Simulation summary

Ag7Sn (space group Fm-3m, #225) by HSE12s (remark: without LO-TO splitting) => highest-frequency Γ mode without LO–TO splitting 156 cm⁻¹
InYO2 (space group P6_3/mmc, #194), in the InBiO2 lattice by LDA => near-Fermi-level density of states (DOS, window half-width ≈ 0.2 eV) 0.189 states/eV per atom
Hf2Ge (space group I4/mcm), +1% uniaxial strain along [110] by OFR2 => near-Fermi-level density of states (DOS, window half-width ≈ 0.2 eV) 0.354 states/eV per atom, E_strained − E_unstrained 1.265 meV atom⁻¹, tension-positive uniaxial stress 2.151 GPa
NaAlSbH (space group P6_3mc, #186) by PBEsol => formation energy per atom -0.3 eV/atom
Cu2CoHfSe4 (space group I-42m, #121) by PBEsol+DMFT => maximum dynamically screened moment of a d shell in the paramagnetic state 2.767 μB, maximum instantaneous local moment of a d shell 2.822 μB
Ti2Hf3CN4 (space group P-6m2, #187) by PBEsol => minimum optical phonon frequency ω_min at the Γ point (imaginary modes negative) 42.17 cm⁻¹
Rb2CP2 (space group C2/m, #12) by PET-OMat-S (machine-learned potential) (remark: without LO-TO splitting) => highest-frequency Γ mode without LO–TO splitting 1275 cm⁻¹
TaCoNiCu (space group Pmmm, #47) by HSE12 (remark: doubtful: a missing or small moment may come from starting with too little spin, or none; without LO-TO splitting) => highest-frequency Γ mode without LO–TO splitting 245 cm⁻¹
Sb3GaS3Se3 (space group R3, #146) by LDA => direction-averaged hole mass mh (harmonic mean) 2.269 mₑ
CaMgIn (space group P4/nmm, #129), external pressure of 2 GPa by PBEsol (remark: without LO-TO splitting) => highest-frequency Γ mode without LO–TO splitting 254 cm⁻¹
HfPt2Se5Te (space group P3m1, #156), ε_biax = -2.4% in the (0001) plane by HISS => theoretical minimum vertical band gap 1.653 eV
LaInS2 (space group Amm2, #38) by PET-OMAD-S (machine-learned potential) => mean atomic volume 23 Å³ per atom
GaAl5P6 (space group P-4m2, #115) by r2SCAN => cell parameter a 3.869 angstrom, lattice parameter c 16.39 angstrom, mass per unit volume 2.643 g/cm³, average nearest-neighbor distance 2.368 angstrom, minimum distance from Al to its nearest neighbors 2.365 angstrom, distance from Al to its farthest first-shell neighbor 2.369 angstrom
RbLiI2 (space group Cmcm, #63) by HSE06 => electron effective mass m* 0.34 mₑ
AlAs (aluminium arsenide) (space group P4_2/mnm, #136) by HSE06 => mean atomic volume 24 Å³ per atom [expt.: AlAs (F-43m): volume 22.67 Å³/atom (diffraction)]
RhPdCu6 (space group P4/mmm, #123) by r2SCAN => mass per unit volume 9.994 g/cm³, average nearest-neighbor distance 2.580 angstrom, cell parameter a 3.649 angstrom, lattice parameter c 7.371 angstrom, mean distance d_avg of the 12 nearest atoms from the Pd site 2.595 angstrom
BaMgC2O6 (space group R-3) by r2SCAN => theoretical minimum vertical band gap 4.984 eV
BeCdZnS3 (space group Cm) by PBEsol (remark: without LO-TO splitting) => highest-frequency Γ mode without LO–TO splitting 541 cm⁻¹
In3Bi2 (space group P-3m1, #164) by MACE-MPA-0 (machine-learned potential) => minimum optical phonon frequency ω_min at the Γ point (imaginary modes negative) 33.15 cm⁻¹
In3P2Sb (space group Cm, #8) by PET-OMAD-S (machine-learned potential) (remark: without LO-TO splitting) => highest-frequency Γ mode without LO–TO splitting 311 cm⁻¹ [expt.: In3P2Sb (alloy, F-43m): highest zone-centre phonon 295 cm⁻¹ (film, room-temperature Raman scattering)]
Ca2MoCuN2 (space group Pmmm, #47) by r2SCAN => mass per unit volume 4.502 g/cm³, average nearest-neighbor distance 2.115 angstrom, cell parameter a 3.644 angstrom, unit-cell parameter b 3.922 angstrom, lattice parameter c 6.907 angstrom, mean distance d_avg of the 2 nearest atoms from the Mo site 1.961 angstrom
Cu4AgIn (space group Cmmm) by HISS+SOC => theoretical energy band gap 0.0 eV
InAl2NAs2 (space group P3m1, #156), ε_biax = -1.5% in the (0001) plane by SCAN0 => mean atomic volume 19 Å³ per atom
Ti2MoZr6N3 (space group C2/m, #12), uniaxial ε_[010] = -3%, ε⊥ = 0 by PBEsol => minimum optical phonon frequency ω_min at the Γ point (imaginary modes negative) 80.11 cm⁻¹
La2Ir2Ni (space group Immm, #71) by TM => theoretical energy band gap 0.0 eV
Nb2MnRu (space group Fm-3m, #225) by HSE12 (remark: without LO-TO splitting) => highest-frequency Γ mode without LO–TO splitting 265 cm⁻¹
AlB2-type titanium diboride (space group P6/mmm, #191), ε_biax = +2.4% in the (10-10) plane by rSCAN => mean atomic volume 9 Å³ per atom [expt.: unstrained TiB2 (P6/mmm): volume 8.59 Å³/atom (diffraction)]
BeCdHg2Te4 (space group I-4, #82) by PBEsol => electron effective mass m* 0.04 mₑ
SrBiS2Cl (space group C2/m, #12) by PBEsol => minimum optical phonon frequency ω_min at the Γ point (imaginary modes negative) 17.77 cm⁻¹, mean electronic dielectric constant ε∞ 5.736, zero-frequency electronic refractive index (directional average) 2.395
TaPdGe2 (space group P4/nmm, #129) by PBEsol => elastic stiffness constant C33 244.6 GPa, elastic stiffness constant C44 90.37 GPa, ν (Hill average) 0.297, polycrystalline P-wave velocity 4.918 km s⁻¹, polycrystalline transverse sound velocity 2.644 km s⁻¹, Debye temperature from elastic constants 350.7 K
MoIr (space group P-6m2, #187) by HSE06 => theoretical energy band gap 0.0 eV [expt.: MoIr (Pmma): band gap 0 eV (a metal, no gap)]
LiPtIn2 (space group Fm-3m, #225) by PBEsol => mean atomic volume 17 Å³ per atom